Crystal, Space group, Case, Theory, Remark, Result, experiment
HfNb2N, "Cmc21, No. 36", -, DFT (PBEsol), -, ΔH_f -0.83 eV per atom, -
GaAl2As3, "P3m1, No. 156", in the GaAl2P3 lattice, DFT (PBEsol), -, static ε_r 11.5, -
LuAsO3, "R3m, No. 160", -, DFT (LDA), -, ΔH_f -2.63 eV per atom, -
Sr2IrGe, "R3m, No. 160", -, hybrid DFT (HSE06), without LO-TO splitting, highest-frequency Γ mode without LO–TO splitting 213 cm⁻¹, -
ordered W0.5Mo0.5S2, "P-6m2, No. 187", ordered P-6m2 structure with 50% unlike-atom pairs, GFN1-xTB (tight binding), doubtful: it relaxed to a cell whose proportions differ from the given one's by over 8%, cell volume per atom 17.3 Å^3/atom, -
Sc2GeO4, "R-3m, No. 166", P = 6 GPa, hybrid DFT (HSE06), -, calculated bandgap energy 3.10 eV, -
V2CrTi, P4/mmm, -, PET-OMat-S (machine-learned potential), -, modulus of rigidity (Hill average) 18.63 GPa; VRH Young's modulus 53.75 GPa; elastic tensor component C11 187.3 GPa; elastic tensor component C12 157.4 GPa; elastic tensor component C13 127.3 GPa; elastic tensor component C33 207.1 GPa, -
barium metaniobate, "Pmma, No. 51", "(010) in-plane biaxial strain of +1.6%, no out-of-plane cell relaxation", TPSSh, -, calculated bandgap energy 2.71 eV, "unstrained BaNb2O6 (C2221): band gap 3.84 eV (powder, diffuse reflectance)"
V3FeAl2C2, "P3m1, No. 156", under biaxial strain of -1% in the (0001) plane, SOGGA, -, density of states within about 0.2 eV of the Fermi energy 0.502 states/eV per atom; electron spin polarization in an energy window around E_F -20.11 %; largest local spin magnetic moment μ_spin 1.507 Bohr magnetons, -
Rb2PbHfSe4, P1, -, GW (G0W0@r²SCAN), -, calculated bandgap energy 1.95 eV, -
Cd2Sn2HgTe5, "P-1, No. 2", ordered P-1 structure with 56% unlike-atom pairs, DFT (PBEsol), -, calculated bandgap energy 0.00 eV, -
monoclinic Ba2BiTaO6, -, -, DFT (PBEsol), -, median photon energy hν for optical transitions 6.313 eV, -
SnPSe, "Pnna, No. 52", under biaxial strain of -3% in the (001) plane, r²SCAN+rVV10, -, a-axis length 5.152 angstrom; b lattice parameter 10.28 angstrom; unit-cell edge length c 12.21 angstrom; ρ_calc 4.696 g/cm^3; mean distance to the closest neighbouring atom 2.411 angstrom; shortest Sn–neighbor distance in the first coordination shell 2.520 angstrom, -
La3Fe2Ge4, C2/m, -, MACE-MPA-0 (machine-learned potential), -, lowest optical phonon frequency at Γ (imaginary shown as negative) 64.27 cm⁻¹, -
Hf2ZrMo3N6, P-62m, -, HSEsol, -, calculated bandgap energy 0.00 eV, -
Al2GaTe3, "C2/m, No. 12", -, HSE06+D3, -, calculated bandgap energy 2.04 eV, -